DFT results

Crystal	Symmetry	Theory	Result	experimental value
potassium mercury cadmium telluride (K₂Hg₂Cd₄Te₇)	P4₂nm	HSE06	calculated smallest direct band-gap energy Eg,dir 1.75 eV; calculated fundamental gap including spin–orbit effects 1.53 eV; mass per unit volume 5.53 g/cm³; energy relative to the most stable decomposition products 19 meV per atom	-
SeO₂ (selenium(IV) oxide)	P2₁	HSE06	calculated smallest direct band-gap energy Eg,dir 4.60 eV; calculated fundamental gap including spin–orbit effects 4.37 eV	-
PbV2O6	C2/m	r2SCANh	calculated smallest direct band-gap energy Eg,dir 3.05 eV; mass per unit volume 4.91 g/cm³; energy relative to the most stable decomposition products 15 meV per atom	PbV2O6 (Pnma): density = 5.88 g/cm³; PbV2O6 (Pnma): band gap = 2.6 eV
ZrI₂ (zirconium(II) iodide)	P6₃/mmc	HSE06+D3	calculated smallest direct band-gap energy Eg,dir 1.42 eV; mass per unit volume 6.74 g/cm³; energy relative to the most stable decomposition products -84 meV per atom	ZrI2 (α (β-MoTe2 type), P21/m): band gap = 0.1 eV (approximate, electrical)